DFT results

Within PBEsol+DMFT, Y₂CoNiSe₆ (R-3) is found to have a largest screened d-shell local moment in the paramagnetic phase of 0.333 μ_B, a max. instantaneous d moment of 1.410 μ_B and a quasiparticle mass enhancement of 1.458.
Within r2SCAN, marcasite-type ruthenium diarsenide (Pnnm) (+3% uniaxial strain along [001]) is found to have a V/N of 17.2 Å3/atom. Experimentally, unstrained RuAs2 (Pnnm) has a volume of 16.61 Å³/atom (diffraction).
Within r2SCAN, Pd₂AgZn₆ (P-62m) is found to have a DOS within ~0.2 eV of EF of 0.266 states/eV per atom.
LaGaGe (P6/mmm) was studied in r2SCAN, where its lattice constant a equals 4.335 Å, its c equals 8.726 Å, its density ρ equals 6.576 g/cm^3 and its mean nearest-neighbor separation equals 2.763 Å.
Within r2SCAN, RuCuAl₂ (Cmme) is found to have a density ρ of 6.883 g/cm^3, a mean nearest-neighbor separation of 2.539 Å, a lattice constant a of 5.070 Å, a b-axis length of 8.135 Å, a c of 5.114 Å and an average distance from the Ru site to its 14 nearest neighbors of 2.754 Å.
BiGaSb₂S₆ (R3m) was studied in LDA, where its ΔEf equals -0.55 eV atom⁻¹.
L10 NiFe (P4/mmm) (+1% biaxial strain in the (110) plane) was studied in HSE06 (remark: doubtful: it relaxed to a cell whose proportions differ from the given one's by over 8%), where its V/N equals 12.0 Å3/atom. In experiments on unstrained NiFe (P4/mmm), the volume is 11.49 Å³/atom (diffraction).
Within DD-r²SCANH, trichloroborane (P6₃/m) (at 2 GPa) is found to have a theoretical Eg^dir of 8.416 eV.